Calculated properties

Task: estimate the r2SCAN result for the Sr-Pd-In compound Sr₂Pd₂In (space group C2/c, monoclinic) (+1.6% [001] uniaxial strain).
Answer: longest distance from Sr to its first shell of neighbours 3.891 Å

Q: What does PBE give for TaRu3 (space group Pm-3m)?
A: The density of states within about 0.2 eV of the Fermi level is 1.150 states/eV per atom and the mean Fermi velocity is 4.696 10⁵ m/s.

Task: estimate the PBE result for YInSc2Al2N6 (space group C2).
Answer: theoretical smallest direct gap 2.015 eV

Task: estimate the SevenNet-l3i5 (machine-learned potential) result for A15 GaNb₃ (space group Pm3̄n, cubic).
Answer: volume 17.6 Å³ per atom
Experimentally, it has a volume of 17.21 Å³/atom (diffraction).

Q: What does PBEsol give for Au₂O₃Br (space group R3̄m, rhombohedral) (at the lattice parameters of Au₂O₃Cl) (remark: doubtful)?
A: The density of states within about 0.4 eV of the Fermi level is 0.788 states/eV per atom.

Q: What does PBE give for NiPdGeSi (space group Pm, monoclinic) (+4.5% (001) biaxial strain)?
A: The theoretical band gap is 0.00 eV.

Task: estimate the PBE result for Ge₃Sn₈C₃ (space group Cm, monoclinic).
Answer: mean distance from the Sn site to its first shell of neighbours 2.651 Å

Task: estimate the PBEsol result for Ga2O3 (space group P-4m2).
Answer: volume 11.3 Å³ per atom
As measured, Ga2O3 (C2/m) has a volume of 10.44 Å³/atom (273 K, diffraction).

Task: estimate the PBE+U result for Li3GdCl6 (space group C2/c).
Answer: formation energy -2.37 eV per atom

Q: What does PBE0 give for Pb₂TeS (space group R3̄m, rhombohedral) (+3% (0001) biaxial strain, out-of-plane dimension fixed)?
A: The theoretical smallest direct gap is 1.778 eV.

Q: What does AM05 give for ScBa₂BiO₆ (scandium barium bismuth oxide) (space group Fm3̄m, cubic) (100% unlike-species pairs, P4/mmm ordering)?
A: The theoretical band gap is 1.83 eV.

Q: What does PBEsol give for HfWSi (space group P3m1)?
A: The elastic Debye temperature is 225.7 K.

Task: estimate the r2SCAN result for LiGaTe₂ (lithium gallium ditelluride) (space group R3m, rhombohedral) (at the lattice parameters of LiInTe₂).
Answer: lowest optical phonon at the zone centre (negative if imaginary) 41.02 cm⁻¹

Task: estimate the PBE result for Na2ZnSi2O6 (space group Fdd2) (+2.25% uniaxial strain along [010]).
Answer: longest distance from Zn to its first shell of neighbours 1.992 Å and mean transverse strain -0.742 %

Q: What does PBE+U give for LaLuNi₂O₆ (lanthanum lutetium nickel oxide) (space group Imm2, orthorhombic) (NM calculation)?
A: The density of states within about 0.2 eV of the Fermi level is 0.314 states/eV per atom.

Task: estimate the PBEsol result for Ti₂SiGeO₈ (space group Immm, orthorhombic) (+1% (001) biaxial strain).
Answer: hole mass (harmonic mean over directions) 1.660 m_e, energy relative to the unstrained cell 3.706 meV/atom and mean in-plane stress, positive in tension 6.656 GPa